DFT results

DD-r²SCANH predicts that beta-CuCNS (space group P63mc) (-4.5% axial strain along [11-20] at fixed cross-section) has a calculated lowest direct band-gap energy E_dir of 4.210 eV. In experiments on CuCNS (rhombohedral beta-CuCNS, R3m), the smallest direct gap is 3.84 eV (film, UV-vis absorption). HSE06 gives Na2LiRhH6 (space group P-3m1) a formation energy of -0.46 eV atom⁻¹. PBEsol predicts that La2Rh4Si4ON (space group P4/mmm) has an atomic volume of 15.7 Å³/atom. rev-vdW-DF2 predicts that TaW3Se8 (space group Pmm2) (+0.8% biaxial strain in the (010) plane) has an atomic volume of 21.2 Å³/atom. PBEsol predicts that V4Ru4Zn3Cu (space group I4mm) has a formation energy of -0.23 eV atom⁻¹. PBEsol gives AgCuCl6 (space group P312) a DOS near E_F (about ±0.2 eV) of 0.942 states/eV per atom. PBEsol predicts that HoNi3B2 (space group P6/mmm) (remark: not the ground state) has a near-E_F spin polarization of -61.05 % and a largest single-site spin moment (m_max) of 3.686 Bohr magnetons. PET-OMat-S+D3(BJ) (machine-learned potential) gives C4H20B4Cl2N2O6 (space group P-1) an atomic volume of 9.5 Å³/atom. GAM gives Sr2IrCd2 (space group C2/m) an atomic volume of 30.6 Å³/atom. PBEsol gives MgCdSeTe (space group R3m) ((10-10)-plane biaxial strain: +2%) a calculated band gap of 0.74 eV. PET-OMat-S (machine-learned potential) gives TaPt4Ni4 (space group I4/mmm) an elastic stiffness constant C44 of 114.4 GPa, a Voigt-Reuss-Hill Poisson ratio ν_VRH of 0.333, an aggregate compressional wave velocity V_P of 4.609 km/s, a transverse wave speed c_T in a polycrystalline solid of 2.308 km/s and a Debye temperature Θ_D from the average sound velocity of 321.1 K. rVV10 predicts that Sb2PTe3 (space group Cm) has an atomic volume of 31.7 Å³/atom. HSE06+D3 gives C6H10Cl4N4Pd (space group P-1) (1.5 GPa) a calculated band gap of 3.53 eV. r2SCAN gives Ba6Zn2HgIn3 (space group Immm) ([010]–[100] shear strain: +6.75%) a mean nearest-neighbor separation of 3.510 Å, a shortest In nearest-neighbour distance of 3.529 Å and a longest In bond length in the first coordination shell of 3.737 Å. PBEsol gives Sc5GeS4 (space group I4/m) a 589 nm reflectivity of 37.07 %, an index of refraction n for 589 nm light of 2.650, an extinction coefficient κ (λ = 589 nm) of 1.877, an index of refraction n for 193 nm light of 1.962 and an extinction coefficient κ (λ = 193 nm) of 1.807. PET-OMAD-S (machine-learned potential) gives In5PAs3Sb (space group Imm2) a Voigt–Reuss–Hill shear modulus of 23.95 GPa, an isotropic Young's modulus in the Voigt–Reuss–Hill (VRH) scheme of 62.38 GPa, a Voigt-Reuss-Hill Poisson ratio ν_VRH of 0.302, an empirical-model Hv of 3.616 GPa, an aggregate compressional wave velocity V_P of 3.929 km/s and a transverse wave speed c_T in a polycrystalline solid of 2.091 km/s.